Simulation summary

AlCu3NbTi [Amm2, No. 38] by HSE06 -> atomic volume 14 Å^3/atom
Sn4AuNi [P4/mmm, No. 123] by r2SCAN -> atomic volume 23 Å^3/atom
AlGaSe5 [I-4], at 1 GPa by LDA -> atomic volume 23 Å^3/atom
Co2TaMg [P4/mmm, No. 123], +0.8% biaxial strain parallel to (001) by HISS (remark: doubtful) -> atomic volume 15 Å^3/atom
HgSiF6 (mercuric hexafluorosilicate) [R-3, No. 148] by r2SCAN -> atomic volume 12 Å^3/atom
Lu2C3N6 [R32], +2.25% biaxial strain in the (10-10) plane by PET-MAD-S 1.6 (machine-learned potential) -> atomic volume 15 Å^3/atom; vs experimental value: unstrained Lu2C3N6 (R32): volume = 15.16 Å³/atom (293 K, diffraction)
TiPdAl [P63/mmc], +2% biaxial strain in the (0001) plane by OFR2 -> atomic volume 15 Å^3/atom
CdPb2SSe2 [P-3m1, No. 164] by TM -> atomic volume 26 Å^3/atom
Cu2AgBa2 [R-3m, No. 166] by SOGGA -> atomic volume 32 Å^3/atom
ZnSiSb2 [I-42d], +0.5% biaxial strain in the (100) plane by HSE06 -> atomic volume 28 Å^3/atom
Ga2Hf [Cmcm, No. 63] by r2SCAN -> atomic volume 18 Å^3/atom; vs experimental value: Ga2Hf (I41/amd): volume = 17.36 Å³/atom (diffraction)
CuIr2Ti [P4/mmm, No. 123] by r2SCAN+SOC -> atomic volume 14 Å^3/atom